Calculated properties

* Zn3Sn2SiP6 (C2): vdW-DF-C09 (remark: doubtful: it includes the strain energy of another functional's geometry) E_f -0.19 eV per atom
* Ca2PI (P-3m1): DFT (PBEsol) E_f -1.42 eV per atom
* L12 CrPt3 (Pm-3m): SevenNet-l3i5 (machine-learned potential) E_f -0.28 eV per atom
* molybdenum disilicide (MoSi2) (P4/mmm): SevenNet-l3i5 (machine-learned potential) E_f -0.26 eV per atom [observed: MoSi2 (I4/mmm): formation enthalpy -137 kJ/mol (give or take 0.016, at 298 K, by combustion calorimetry)]
* HgCd2SSe2 (P3m1): HSE06 hybrid DFT E_f -0.59 eV per atom
* ZrTiV2N2 (Pm): WC (remark: doubtful: it includes the strain energy of another functional's geometry) E_f -1.32 eV per atom
* TiHf3Mo2C3 (P3m1): revTPSS (remark: doubtful: it includes the strain energy of another functional's geometry) E_f -0.56 eV per atom
* TiMo2Pt (F-43m): vdW-DF-cx (remark: doubtful: it includes the strain energy of another functional's geometry) E_f -0.24 eV per atom
* Ti2PtPd (Cmmm): r2SCAN meta-GGA E_f -0.76 eV per atom
* Ta3Mo3Sb2 (R32): HSE06 hybrid DFT E_f -0.16 eV per atom
* Sc2NiTl (P4/mmm): HSE06 hybrid DFT E_f -0.45 eV per atom
* BaZnGe (P63/mmc): BEEF-vdW E_f -0.53 eV per atom
* Na2AcYS4 (P2/m): PET-MAD-S 1.6 (machine-learned potential) E_f -2.12 eV per atom
* Sr2SbSnAs (P21/m): r2SCAN meta-GGA E_f -0.95 eV per atom
* CsRbPb2Br6 (Pmn21): r2SCAN+rVV10 (remark: doubtful: it includes the strain energy of another functional's geometry) E_f -1.67 eV per atom
* Ta2NbRe (Fm-3m): TPSS E_f -0.24 eV per atom
* NaLiCu2Br4 (I222): MS2 (remark: doubtful: it includes the strain energy of another functional's geometry) E_f -0.90 eV per atom
* BaCaZnAs2 (Cmc21): r2SCAN meta-GGA E_f -1.20 eV per atom
* Cs2Li2SeTe (P4mm): r2SCAN meta-GGA E_f -1.31 eV per atom
* orthorhombic zinc tin nitride (Pna21): HSE06 hybrid DFT E_f 0.02 eV per atom
* CaLa2PtN (P4/mmm): r2SCAN meta-GGA E_f -0.97 eV per atom
* CaPtSi (P4/nmm): SCAN E_f -0.91 eV per atom
* CuTl2PSe2 (I-4m2): r2SCAN meta-GGA E_f -0.15 eV per atom
* Mg3Pd3In (R-3m): HSE06 hybrid DFT (remark: doubtful: it includes the strain energy of another functional's geometry) E_f -0.75 eV per atom